First-principles data

* Pb2STe (R-3m): LDA calculated energy band gap 0.5 eV
* (11-20)-oriented GaVC2 surface (R3m), 9.9 Å thick film: PBEsol electron affinity 3.9 eV
* SnCu, (10-10) film, film thickness ~7 Å: PBEsol electron work function 4.3 eV
* sodium iron arsenide (P4/nmm), neutral Fe vacancy, relative to the pure elements, supercell of 24 atoms: MACE-MPA-0 (machine-learned potential) formation energy 0.5 eV
* ZrSiO4 (F-43m): PBEsol lattice constant a 8.247 Å, density 2.171 g/cc, mean distance to the closest neighbouring atom 1.681 Å, smallest interatomic separation 1.628 Å; vs expt.: ZrSiO4 (zircon, I41/amd): density = 4.68 g/cm³ (298 K, approximate)
* Ti2Mo2CN (I-4m2), (100) surface, 6.3 Å film: PBEsol electron work function 4.1 eV
* (010)-oriented CoNiGeSi surface (Pmc21), 17.5 Å thick film: SevenNet-0 (machine-learned potential) surface energy γ 1.7 J m-2
* (001)-oriented InGaAlN3 surface (P21), 9.8 Å thick film: PBEsol valence band maximum below the vacuum level 6.2 eV
* MgCd2Zn2Te5 (Imm2), (010) surface, 8.9 Å film: r2SCAN electron affinity 3.4 eV
* (010)-oriented BaGa2As2 surface (P21/c), 14.8 Å thick film: CHGNet 0.3.0 (machine-learned potential) surface energy γ 0.3 J m-2
* Ga3SbS4 (I4/mmm): LDA (remark: doubtful: it includes the strain energy of another functional's geometry) ΔHf -0.4 eV per atom
* niobium diphosphide (C2/m), neutral P vacancy (4-fold site), 36-site supercell: PBE0 (remark: doubtful) total magnetic moment per cell 0.500 μ_B, largest local spin magnetic moment μ_spin 0.126 μ_B
* silicon-II: GFN1-xTB (tight binding) DOS within ~0.4 eV of EF 0.541 states/eV per atom
* Zr2VC3 (Immm): r2SCAN DOS within ~0.4 eV of EF 0.327 states/eV per atom
* Al4P3As (R3m), In substituting for Al (site 3 of 4), 1 in 16: PBE substitution energy 0.9 eV
* zinc-blende boron phosphide: r2SCAN lattice constant a 4.532 Å; vs expt.: a = 4.538 Å (zinc blende, single crystal, 100 K, single-crystal XRD)
* HfWTe8 (P422): MACE-MPA-0 (machine-learned potential) (remark: without LO-TO splitting) highest phonon wavenumber at q = 0 (without LO–TO splitting) 150 cm-1
* (001)-oriented YSc2N3 surface (Immm), 4.9 Å thick film: HSEsol calculated energy band gap 0.0 eV
* Sr2TiMnO6 (Fm-3m): PBE (remark: not the ground state) calculated largest spacing between adjacent energy levels near the Fermi level 1.112 eV, calculated HOMO-LUMO energy gap ΔEHL 1.112 eV
* Ga3Al2Sb5, (11-20) film, about 9 Å thick ({110} on the underlying cubic axes): HSE06@PBE valence band maximum below the vacuum level 4.9 eV
* CsCl-type RuSi (Pm-3m): PBE (remark: doubtful: it includes the strain energy of another functional's geometry) ΔHf -0.6 eV per atom; vs expt.: RuSi (phase not stated): formation enthalpy = -67 kJ/mol (298 K)
* calcium magnesium silicide (Pnma), neutral antisite Mg on the Ca sublattice, 24-site supercell: PBEsol average outward displacement of the defect's nearest neighbors -0.033 Å, maximum displacement of a host atom from its unrelaxed position 0.069 Å
* (110)-oriented WMo3 surface (P4/mmm), 4.4 Å thick film: PBEsol mean distance to the closest neighbouring atom 2.546 Å, extent of the slab's atomic coordinates along the surface normal 2.074 Å, smallest interatomic separation 2.546 Å
* Ti3CoPt2GeSi2 (Amm2): r2SCAN calculated energy band gap 0.0 eV